Calculated properties

| Crystal | Space group | Case | Functional | Remark | Result | experiment |
|---|---|---|---|---|---|---|
| C7H5IO2 | P21, no. 4 | - | HSE06+D3 | - | cell volume per atom 12.1 Å³/atom | volume = 11.98 Å³/atom (153 K, diffraction) |
| ordered MgS0.25Se0.75 | Amm2, no. 38 | (001) plane strained biaxially by +3.6%, remaining dimensions unchanged | vdW-DF-cx | - | directionally averaged hole effective mass (harmonic mean) 0.616 m_e | - |
| Au6InSb | Pmm2, no. 25 | -1.5% axial strain in the [100] direction | DFT-HSE06 | doubtful: the k-mesh, or the interpolation on it, may be too coarse | density of states N(E) averaged over approximately E_F ± 0.2 eV 0.259 states/eV per atom | - |
| RhAu3Cu4 | I4/mmm, no. 139 | - | HISS | - | minimum optical phonon frequency ω_min at the Γ point (imaginary modes negative) 79.76 1/cm | - |
| ZrTiSe2H2Br2 | R3m, no. 160 | ε_biax = -2.25% in the (0001) plane | rev-vdW-DF2 | - | strain-induced change in total energy 11.62 meV atom⁻¹; ⟨σ_∥⟩ (tension positive) -4.729 GPa | - |
| Sc4PtAg2Ga | R-3m, no. 166 | - | DFT-r2SCAN | - | ΔH_f -0.68 eV per atom | - |
| ZrTl6 | Fm-3m, no. 225 | - | OFR2 | doubtful | density of states N(E) averaged over approximately E_F ± 0.2 eV 0.485 states/eV per atom | - |
| Ti7Bi | I4/mmm | - | DFT-PBEsol | - | cell volume per atom 17.5 Å³/atom | - |
| 21R-carborundum | R3m, no. 160 | shear strain of +6.75% between the [1-100] and [11-20] directions | DFT-HSE06 | - | calculated min. direct gap 3.737 eV | unstrained SiC (3C, F-43m): smallest direct gap = 6.0 eV (298 K) |
| MgHf2Ni4Al | P-31m | - | DFT-PBEsol | - | ΔH_f -0.48 eV per atom | - |
| Fe8S4TeSe3 | I4mm, no. 107 | +3.6% uniaxial deformation along [100], cell otherwise fixed | r²SCAN+D3(BJ) | - | density of states N(E) averaged over approximately E_F ± 0.4 eV 0.628 states/eV per atom; strain-induced change in total energy 9.410 meV atom⁻¹; σ_uniaxial (tensile > 0) 5.020 GPa | - |
| In3Al2P3As2 | Cm, no. 8 | - | vdW-DF3-opt2 | - | electron effective mass 0.08 m_e | - |